MoNNb (No. 129) | MACE-MPA-0 (machine-learned potential) | E$_f$ -0.68 eV/atom
Al4PAs3 (Pmm2) | r2SCAN | calculated band gap 1.67 eV
CNb (No. 63) | PET-OMat-S (machine-learned potential) | volume 12.5 Å3/atom; vs measured: CNb (Fm-3m): volume = 11.16 Å³/atom (diffraction)
AlNiRuTi (No. 99) | TPSS | D(E) averaged from about 0.2 eV below to about 0.2 eV above E$_F$ 0.364 states/eV per atom | mean Fermi velocity ⟨v$_F$⟩ 3.773 10⁵ m/s
Mg2BeZnS4 (R3m) | PET-OMat-S (machine-learned potential) | volume 20.1 Å3/atom
Cu$_3$VZn$_2$ (No. 123) | r2SCAN | D(E) averaged from about 0.4 eV below to about 0.4 eV above E$_F$ 0.502 states/eV per atom | maximum zone-centre phonon frequency ω$_{max}$ of the modelled cell 263.6 cm^-1
CdAu2GeS2Se2 (C2) | PBEsol (remark: doubtful) | static dielectric constant κ 10.1
CaI$_4$Sr (No. 10) | r²SCAN+D3(BJ) | cell length a 7.004 Å | b-axis lattice constant 4.605 Å | lattice constant c 8.018 Å | density ρ 4.080 g/cc | average nearest-neighbor distance 3.168 Å | mean I–neighbor distance (3 nearest neighbors) 3.210 Å
W3Si4 (I4/mmm) | PBEsol (remark: without LO-TO splitting) | highest Γ-point phonon frequency 439 cm^-1
Cd$_2$GaPd (No. 69) | PBEsol | volume 17.5 Å3/atom
CaSiSnZn$_2$ (No. 119) | HSE06 | D(E) averaged from about 0.2 eV below to about 0.2 eV above E$_F$ 0.113 states/eV per atom
TaNb2Te6H3 (Cm) | r²SCAN+D3(BJ)+SOC (remark: doubtful) | directionally averaged hole effective mass (harmonic mean) 1.750 m0
CdAg (P4/nmm) | PBEsol | volume 18.4 Å3/atom; vs measured: CdAg (Pm-3m): volume = 18.46 Å³/atom (diffraction)
CsRbSc$_2$Se$_4$ (No. 187), with the lattice vectors of RbCsSc$_2$S$_4$ | evGW@r²SCAN | calculated band gap 2.98 eV
AgMg$_2$Sc (No. 216) | AM05+SOC | E$_f$ -0.15 eV/atom
InAl3Sb4 (P-43m), at 1 GPa | r2SCAN | volume 30.3 Å3/atom
Ag$_2$Cl$_6$InK (No. 148) | PBEsol | C33 17.86 GPa | C44 5.03 GPa | ν$_H$ 0.328 | aggregate compressional wave velocity V$_P$ 2.754 km/s | polycrystalline shear wave velocity 1.395 km/s | θ$_D$^el 153.0 K
MoSi$_4$Zr$_5$ (No. 83) | r2SCAN | volume 17.9 Å3/atom
Au$_3$CsRb$_2$ (No. 123) | r2SCAN | lowest q = 0 optical phonon frequency ν$_{opt}$ (minus sign if imaginary) 30.53 cm^-1
Hg$_4$SSe$_3$ (No. 38) | HSE06 | enthalpy of mixing ΔH$_{mix}$ from the P42/mnm end members HgS and HgSe 5.789 meV per atom
ZnGe2O5 (C2/c) | r2SCAN | lowest q = 0 optical phonon frequency ν$_{opt}$ (minus sign if imaginary) 55.25 cm^-1 | relative permittivity ε$_r$ (electronic contribution, averaged over directions) 3.589 | n$_∞$ (orientational average) 1.894
CuSr$_2$ (No. 58) | PBEsol | lowest q = 0 optical phonon frequency ν$_{opt}$ (minus sign if imaginary) 38.26 cm^-1
Co$_8$NiRh (No. 83) | BLYP | net magnetization 1.49 Bohr magnetons per atom
AgSr$_2$Zn (No. 38) | r2SCAN | volume 31.7 Å3/atom
BrI (No. 14), external pressure of 4 GPa | rVV10 | lowest q = 0 optical phonon frequency ν$_{opt}$ (minus sign if imaginary) 27.75 cm^-1
B$_3$N$_2$P (No. 44), -1.5% isotropic strain within the (100) plane | GLLB-SC | calculated band gap 1.36 eV
SiTa (No. 63) | r2SCAN | volume 15.1 Å3/atom
BaLu$_2$O$_4$ (No. 227) | HSE06 | lowest q = 0 optical phonon frequency ν$_{opt}$ (minus sign if imaginary) 86.57 cm^-1
BGa$_3$N$_2$P$_2$ (No. 115) | AM05 (remark: doubtful: the gap is so narrow that the bands may be inverted) | effective mass of electrons 0.15 m0
Ag$_2$Rb$_2$Se$_4$Ti (No. 21) | r²SCAN+rVV10 | volume 28.3 Å3/atom
MoNa$_2$O$_2$S$_2$ (No. 15) | HSE06 | calculated smallest direct gap 3.010 eV
C40 Ge$_2$Ta | HSE12s (remark: without LO-TO splitting) | highest Γ-point phonon frequency 258 cm^-1